DFT results

[GFN1-xTB (tight binding)] 6H-silicon carbide, P63mc starting geometry (form 2): atomic volume = 11.3 Å^3/atom [experiment: volume = 10.36 Å³/atom (6-layer polytype, diffraction)]
[GFN1-xTB (tight binding)] cubic aluminum arsenide: atomic volume = 21.7 Å^3/atom [experiment: volume = 22.67 Å³/atom (diffraction)]
[PET-OMat-S (machine-learned potential)] PtRb₂C₂ in P3̄m1: atomic volume = 27.1 Å^3/atom [experiment: volume = 26.08 Å³/atom (diffraction)]
[PBEsol] AuCu3-type YIn3 in Pm-3m, at 6 GPa: atomic volume = 22.0 Å^3/atom [experiment: YIn3 (Pm-3m) at ambient pressure: volume = 24.33 Å³/atom (diffraction)]
[PET-OMAD-S (machine-learned potential)] Li3Sb in Fm-3m, at 3 GPa: atomic volume = 15.8 Å^3/atom [experiment: Li3Sb (Fm-3m) at ambient pressure: volume = 17.64 Å³/atom (diffraction)]
[PBEsol] FeSi-type AlPt, under an applied pressure of 1.5 GPa: atomic volume = 14.3 Å^3/atom
[AM05] cubic scandium nitride: atomic volume = 11.2 Å^3/atom [experiment: volume = 10.94 Å³/atom (diffraction)]
[PBEsol] half-Heusler PdScSb: atomic volume = 20.8 Å^3/atom
[PBEsol] GeSiO₄ in I4̄: atomic volume = 15.5 Å^3/atom
[PBE] iodargyrite (silver iodide): atomic volume = 36.6 Å^3/atom [experiment: volume = 34.03 Å³/atom (diffraction)]
[PBE] O3-RhNaO₂: atomic volume = 11.2 Å^3/atom [experiment: volume = 10.75 Å³/atom (diffraction)]
[rigid-ion Morse (force field)] rutile SnO2 in P42/mnm, +1.5% biaxial strain in the (001) plane: atomic volume = 12.2 Å^3/atom [experiment: unstrained SnO2 (P42/mnm): volume = 11.91 Å³/atom (diffraction)]
[PET-OMAD-S (machine-learned potential)] Y₂SbP in P4/mmm: atomic volume = 25.5 Å^3/atom
[PET-OMAD-S (machine-learned potential)] Cd₂CaAs₂ in P3̄m1: atomic volume = 23.5 Å^3/atom [experiment: volume = 23.99 Å³/atom (diffraction)]
[LDA] HgCdS₂ in P4̄m2: atomic volume = 24.3 Å^3/atom
[SevenNet-l3i5 (machine-learned potential)] Nb₂CN in P6̄m2: atomic volume = 11.3 Å^3/atom
[PBEsol] Cs2TeI6 in Fm-3m: atomic volume = 43.4 Å^3/atom
[PBEsol] GeSi₇ in I4̄2m: atomic volume = 20.3 Å^3/atom
[RPBE] cubic Laves phase W₂Hf: atomic volume = 18.8 Å^3/atom [experiment: volume = 18.16 Å³/atom (diffraction)]
[PBE] AlGa₂N₃ in P3m1, +3% (0001) biaxial strain: atomic volume = 11.9 Å^3/atom
[LDA] Ni₄ScZrSi₄ in Cmmm: atomic volume = 13.1 Å^3/atom
[PBEsol] B2 RuZr, under an applied pressure of 8 GPa: atomic volume = 16.3 Å^3/atom [experiment: RuZr (Pm-3m) at ambient pressure: volume = 17.16 Å³/atom (diffraction)]
[PBE] HgRb₂O₂ in I4/mmm: atomic volume = 25.9 Å^3/atom [experiment: volume = 24.39 Å³/atom (diffraction)]
[LDA] In₂RhLi in Fm3̄m: atomic volume = 16.1 Å^3/atom
[PBEsol] AlIn₂N₃ in P3̄m1, uniaxial strain ε = -1.2% along [0001]: atomic volume = 11.1 Å^3/atom
[PET-MAD-S 1.6 (machine-learned potential)] VNa₃Se₄ in I4̄3m: atomic volume = 24.6 Å^3/atom
[PBEsol] B₂PN in Cm: atomic volume = 8.6 Å^3/atom
[r2SCAN] B2 nickel monoaluminide in Pm3̄m: atomic volume = 11.8 Å^3/atom [experiment: volume = 11.96 Å³/atom (diffraction)]
[PBE] antifluorite sodium sulphide in Fm3̄m: atomic volume = 23.7 Å^3/atom [experiment: volume = 23.39 Å³/atom (diffraction)]
[SCAN] cubic cesium calcium bromide: atomic volume = 37.0 Å^3/atom
[PBE] K₃RbBr₄ in Pm3̄m: atomic volume = 39.2 Å^3/atom
[PBEsol] B1 zinc oxide, under an applied pressure of 6 GPa: atomic volume = 9.5 Å^3/atom [experiment: ZnO (P63mc) at ambient pressure: volume = 11.90 Å³/atom (293 K, diffraction)]